Computed values

compound, symmetry, system, method, remark, result, lab value
monoclinic Sn3SeTe2, C2/c, -, DFT (r2SCAN), -, formation energy -0.3 eV/atom, -
triclinic C14H4Br10, P-1, at 3 GPa, DD-RSH-CAM, -, computed smallest direct gap 4.571 eV, -
tetragonal Na2ScRuO6, P4/mmm, P4/mmm order with 67% unlike pairs, DFT (r2SCAN), -, magnetic moment 0.1 μB/atom, -
tetragonal Sr2Mn3Bi2O2, I4/mmm, spins ferromagnetic, DFT-PBEsol, -, volume 18 Å³/atom, -
triclinic C10H2CuF12O4, P-1, at 4 GPa, r2SCAN+D3(BJ), doubtful: two programs disagree under rVV10, lattice constant b 5.665 Å; change in volume -17.03 %, "C10H2CuF12O4 (P-1): a = 5.53, b = 6.038, c = 11.266 Å (248 K, X-ray diffraction, on the paper's own axes)"
Mo4SSe3Te4, Cm, +3.6% shear strain between [010] and [100], revTPSS, -, hole mass (harmonic mean over directions) 1.722 m_e, -
orthorhombic WRuCoAl, Pmmm, -, hybrid DFT (HSE06), -, computed band gap 0.0 eV, -
tetragonal Sr2SiO4, I4/mmm, -, hybrid DFT (HSE06), -, volume 12 Å³/atom, -
monoclinic C10H8N2, P21/c, -, r2SCANh, -, computed smallest direct gap 4.116 eV, -
VRuFe2, P4/mmm, -, DFT (LDA), -, magnetic moment 0.4 μB/atom, -
orthorhombic NbMoPtNi, Pmmm, -, WC, doubtful: it includes the strain energy of another functional's geometry, formation energy -0.3 eV/atom, -
In2AlAs3, Cmcm, -, hybrid DFT (HSE06), -, computed band gap 0.0 eV, -
orthorhombic Ba2ZrSnS6, Pmn21, -, LAK, doubtful: it includes the strain energy of another functional's geometry, formation energy -1.7 eV/atom, -
monoclinic C6HCl2N3O6, C2, at 1.5 GPa, LMBJ, -, electron effective mass 2.76 m_e, -
Lu3O, R-3c, on the lattice of Y3O, vdW-DF2, -, density of states within about 0.2 eV of the Fermi level 1.033 states/eV per atom, -
Ga4As3N, Pm-3m, -, DFT (r2SCAN), doubtful, density of states within about 0.2 eV of the Fermi level 0.452 states/eV per atom, -
tetragonal Mn2IrCo2PdGa2, P-4m2, -, DFT (r2SCAN), -, formation energy -0.4 eV/atom, -
tetragonal Cs2CuAuCl2Br4, I4/mmm, -3% uniaxial strain along [100], hybrid DFT (HSE06), -, lattice constant c 11.25 Å; density 4.564 g/cm³; mean distance to the nearest neighbour 2.633 Å; shortest distance from Br to its first shell of neighbours 2.457 Å; longest distance from Br to its first shell of neighbours 2.992 Å; mean transverse strain 1.188 %, -
InBi, P21/m, -, DFT (LDA), -, density of states within about 0.4 eV of the Fermi level 0.506 states/eV per atom, -
monoclinic Mg2SeTe, Cm, Cm order, DFT-PBEsol, -, electron effective mass 0.19 m_e, -
trigonal Li14P2N6O3, P-3, -, HSE06@PBE, -, computed band gap 5.2 eV, -
tetragonal Mg2Sc2Au, I4/mmm, -, DFT (LDA), -, elastic constant C33 79.51 GPa; elastic constant C44 55.61 GPa; Poisson's ratio (Hill average) 0.283; longitudinal speed of sound in a polycrystal 4.615 km/s; transverse speed of sound in a polycrystal 2.537 km/s; elastic Debye temperature 309.3 K, -
NaLuNi2F8, I422, -, PBE+U, -, volume 12 Å³/atom, -
monoclinic Hf2N2O, C2/m, +2% biaxial strain in the (001) plane, DFT-PBEsol, -, electron effective mass 1.02 m_e, -